DFT results

Compound & Symmetry & System & Theory & Remark & Result & measured \\
\hline
I-42d CuAlSe2(110)/P-4m2 AlInP2(112) [zincblende (110)] stack, fit 2 & - & - & r²SCAN+rVV10 & - & work of separation 1.54 J/m^2; smallest cross-interface atomic separation 2.22 Å; potential step due to the interface dipole 0.207 eV & - \\
Zn2Mn3Cr4GeSe3S5 & No. 157 & - & DFT (r2SCAN) & - & max. atomic moment 4.23 μB; magnetization 1.07 T; magnitude of the spin polarisation P at the Fermi energy 80 %; ferromagnetic stabilization energy relative to the lowest competing magnetic order 6 meV per magnetic atom & - \\
P-3m1 CaO2H2(0001) on a P-3m1 La2O3(0001) substrate & - & - & r²SCAN+rVV10 with HSE06 band edges & - & valence band offset ΔEv (positive if lower in the substrate) -0.727 eV; conduction band offset ΔEc (positive if lower in the substrate) 0.142 eV & - \\
P213 PtAl(110)/F-43m ZnS(110) stack & - & - & r²SCAN+rVV10 & this method failed a lab check: work of separation & work of separation 1.21 J/m^2 & - \\
junction between In0.1875Ga0.8125As0.6875Sb0.3125 and GaAs1−xSbx (x = 0.5625), coherently strained to (001)-oriented InP & - & - & HSE06 + spin-orbit coupling & - & conduction band offset ΔEc (positive if lower in the first layer) 0.279 eV; valence band offset ΔEv (positive if lower in the second layer) -0.155 eV; theoretical bandgap of the first layer 0.569 eV; theoretical bandgap of the second layer 0.693 eV & - \\
two-layer NaI(H2O)2 slab & - & - & r²SCAN+rVV10 & - & work of separation 0.349 J/m^2; interlayer shear stiffness 16.9 GPa/nm; van der Waals gap (nucleus to nucleus) 2.01 Å & - \\
F-43m InP(100) on P63/mmc MoTe2(0001) & - & - & r²SCAN+rVV10 & - & work of separation 0.331 J/m^2; smallest cross-interface atomic separation 3.16 Å; potential step due to the interface dipole 0.360 eV & - \\
Pm-3m ScF3(110) on an Aem2 Bi2TeO5(100) substrate & - & - & r²SCAN+rVV10 with HSE06 band edges & - & valence band offset ΔEv (positive if lower in the substrate) -3.48 eV; conduction band offset ΔEc (positive if lower in the substrate) 2.23 eV & - \\
A15 Cr3Si & - & spin polarization neglected & DFT (r2SCAN) & - & V/N 11 Å^3/atom & Cr3Si (Pm-3n): volume 11.81 Å³/atom (diffraction) \\
Fm-3m LiH(100)/Pm-3m PbTiO3(100) stack & - & - & r²SCAN+rVV10 & - & work of separation 1.46 J/m^2; smallest cross-interface atomic separation 1.97 Å; potential step due to the interface dipole -0.214 eV & - \\
CsBaZn[B(OH)4]F4 & No. 82 & - & PBE0 & - & electronic band gap at the PBE0 level 6.85 eV & - \\
junction between β-(AlxGa1−x)2O3 (x = 0.125) and β-(AlxGa1−x)2O3 (x = 0.625), coherently strained to (010)-oriented β-Ga2O3 & - & - & a dielectric-dependent hybrid + spin-orbit coupling & this method failed a lab check: barrier for holes & valence band offset ΔEv (positive if lower in the second layer) 0.111 eV & - \\
Pm-3m TiRe(100) on P4/nmm Ba2OTe(001) & - & - & r²SCAN+rVV10 & this method failed a lab check: work of separation & work of separation 1.43 J/m^2 & - \\
P2/c MgWO4(010) on P42/mnm SnO2(100) & - & - & r²SCAN+rVV10 with HSE06 band edges & - & valence band offset ΔEv (positive if lower in the substrate) 0.434 eV; conduction band offset ΔEc (positive if lower in the substrate) 2.39 eV & - \\
F-43m CdS(110) on a Pnma ScAlO3(001) substrate, fit 2 & - & - & r²SCAN+rVV10 with HSE06 band edges & - & valence band offset ΔEv (positive if lower in the substrate) 1.26 eV; conduction band offset ΔEc (positive if lower in the substrate) -3.17 eV & - \\
I4/mmm La2BiO2(101)/C2/c CaAl4O7(110) stack & - & - & r²SCAN+rVV10 & - & smallest cross-interface atomic separation 1.72 Å; potential step due to the interface dipole -1.44 eV & - \\